Calculations on InGeAsSe (R3m) with HSE06+D3 yield a computed least direct gap of 1.01 eV, a density of 5.58 g/cm³ and an energy above competing phases of 62 meV/atom.
With r²SCAN, we obtain for La3Cu4ScO8 (P63/mmc) a magnetic moment of 0.00 μB per atom.
With r²SCAN, we obtain for Ca9Pd (Pnma) (remark: the magnetic order is undecided) a magnetic moment of 0.01 μB per atom.
Calculations on copper monoxide (CuO) (P42/m) (temperature: 300) with Boltzmann equation in r2SCAN+U (remark: without scattering by spins) yield a mean lattice thermal conductivity in r2SCAN+U at 300 K of 24.5 W/(m K), a lattice thermal conductivity in its worst direction at 300 K by the Boltzmann equation in r2SCAN+U of 23.44 W/(m K) and a ratio of the best direction's lattice thermal conductivity to the worst's at 300 K by the Boltzmann equation in r2SCAN+U of 1.07. As measured, CuO (C2/c) has a thermal conductivity of 13.5 W/(m K) (298 K).
Calculations on HfB2O5 (Pbcn) with r²SCAN yield a computed band gap of 5.67 eV.
With phonons alone in r2SCAN, at 300 K, we obtain for Mg3B5C (Amm2) (spin-orbit: if heavy) a phonon-limited resistivity at 300 K of 5.13 μΩ cm and a mean free path of electrons at 300 K in r2SCAN, with any correction for spin-orbit coupling of 33.9 nm.
Calculations on zirconium silicon selenide (ZrSiSe) (P4/nmm) with r²SCAN yield a ratio of the second-greatest to the greatest of the three principal plasma energies of 1, a share of sunlight that a flat surface absorbs of 54 %, a transmittance of daylight through a film 10 nm thick of 31 %, a plasmonic quality −ε1/ε2 at 633 nm of 0.00, a reflectance at 633 nm of 42 % and a contrast of the reflectance between polarisations at 633 nm of 0 points.
Calculations on UWO6 (P1) with r2SCAN+U yield a density of 7.11 g/cm³ and an energy above competing phases of 48 meV/atom.
With Meep, on r2SCAN with the gap of HSE06, we obtain for CsPt2S3 (R-3m) a wire-grid extinction ratio at 193 nm of 42.7 dB and a wire-grid transmittance at 193 nm of 29 %.
With r²SCAN, we obtain for Zr2SbN (P63/mmc) a volume of 17.5 Å³ per atom.
With G0W0 from r2SCAN, we obtain for K2NaAlH2F4 (I4/mmm) a computed excess of the least direct gap over the band gap by G0W0, before the exciton of 0.19 eV.
With r2SCAN+rVV10, we obtain for Cs4Cd2GeSiTe8 (Pca21) a magnetic moment of 0.00 μB per atom.
Calculations on Au2InGaTe4 (I-4) with strained cells' stresses (r2SCAN) yield a longitudinal modulus, as AMSET was given it of 33 GPa.
Calculations on CsRbSn2O3 (R-3m) with r2SCAN+rVV10 yield a magnetic moment of 0.00 μB per atom.
With a learned potential, we obtain for FeCoNi2 (P4/mmm) (pair: Co Ni) a cost of the cheapest exchange of two atoms by a learned potential, in cells that it relaxed and DFT didn't of 0.01 eV and a height of the lowest other order in the smallest cells, or in any if it lies clearly below the crystal, by a learned potential, in cells that it relaxed and DFT didn't of -1 meV per atom.
With r2SCAN+U, we obtain for the (1-11) surface of Na5Mn2AlF12 (P-1) a surface energy of 0.53 J/m².
With Meep, on r2SCAN, we obtain for CaSc4Rh5 (P4/mmm) a contrast of the mask's dense lines of 91.9 % and a mask's difference in best focus between two pitches of 12.1 nm.
With r²SCAN, we obtain for Ni3PtZn4 (Pmmm) a phonon-limited resistivity at 300 K of 4.3 μΩ cm.
Calculations on Sr2CaTi3Pd6Sb6 (Fdd2) with r²SCAN yield a magnetic moment of 0.00 μB per atom.
Calculations on MgSi(BO3)2 (R-3) with r2SCAN+rVV10 yield a density of 3.47 g/cm³, an energy above competing phases of 37 meV/atom and a cohesive energy of 6.47 eV/atom.
Calculations on AlO(OH) (P21/m) with r²SCAN yield a volume of 7.8 Å³ per atom. When AlO(OH) (Pnma) is measured, the volume is 7.37 Å³/atom (diffraction).
Calculations on Ti2GaC MAX phase (spin-orbit: if heavy) with phonons alone in r2SCAN, at 300 K yield a phonon-limited resistivity at 300 K in r2SCAN, with any correction for spin-orbit coupling of 14.61 μΩ cm and a mean free path of electrons at 300 K in r2SCAN, with any correction for spin-orbit coupling of 11.5 nm.
Calculations on Ni2(SeO3)Cl2 (Pnma) with r2SCAN+U yield a magnetic moment of 0.00 μB per atom.
With r2SCAN+U, we obtain for NaPb2Mn2V3O12 (I41/acd) a density of 5.58 g/cm³ and an energy above competing phases of -16 meV/atom.
With derived from AMSET without the carriers' screening of phonons (r2SCAN's bands fitted to HSE06's, with spin-orbit coupling), and from the phonons' Boltzmann equation (r2SCAN+rVV10), we obtain for AgHg2AlTe4 (Pc) (temperature: 300, bands: hse06, carriers: electrons, doping: 19) a peak figure of merit with electrons at 300 K for the calculated lattice of 0.19.
With r²SCAN, we obtain for BaAg3Au2 (P6/mmm) a volume of 22.5 Å³ per atom.
With r2SCAN+U, we obtain for TiWO5 (P-1) a formation energy of -2.64 eV per atom.
Calculations on NiHf2S4 (Fd-3m) with Boltzmann transport at a constant relaxation time (r2SCAN's bands fitted to HSE06's, with spin-orbit coupling) yield a complexity factor with 10²⁰ holes per cm³ at 300 K of 10.6.
Calculations on ZnBeGe2N4 (I-4) with r²SCAN yield a lattice thermal conductivity along a at 300 K by the Boltzmann equation in r2SCAN of 47.41 W/(m K), a lattice thermal conductivity along b at 300 K by the Boltzmann equation in r2SCAN of 47.41 W/(m K), a lattice thermal conductivity along c at 300 K by the Boltzmann equation in r2SCAN of 57.75 W/(m K), a free path beyond which half of the heat is carried at 300 K by the Boltzmann equation in r2SCAN of 203.5 nm, a mean lattice thermal conductivity with one isotope of each element at 300 K by the Boltzmann equation in r2SCAN of 60.06 W/(m K) and a share of the heat-carrying phonons' scattering that is by four-phonon collisions at 300 K by the Boltzmann equation in r2SCAN of 2.2 %.
With r²SCAN, we obtain for KNa2PO4 (Pmn21) an electronic permittivity of 2.25, a lowest optical vibration at Γ of 64 cm⁻¹, a highest vibration at Γ, with the longitudinal shift of 1089 cm⁻¹ and a mean frequency of the polar vibrations of 158 cm⁻¹.
With HSE, we obtain for germanium ditelluride (GeTe2) (P21/c) a computed least direct gap of 1.33 eV.
Calculations on MoHS (R3m) with r²SCAN yield a spin polarisation of the current, negative for the minority spin of 0.00 %, a lowest plasma frequency of any direction of 2.09 eV, a highest plasma frequency of any direction of 4.46 eV, a resistivity times mean free path of 14.7 10⁻¹⁶ Ω m², a resistivity times mean free path, along the best axis of 10.9 10⁻¹⁶ Ω m² and a resistivity times mean free path, along the worst axis of 52.3 10⁻¹⁶ Ω m².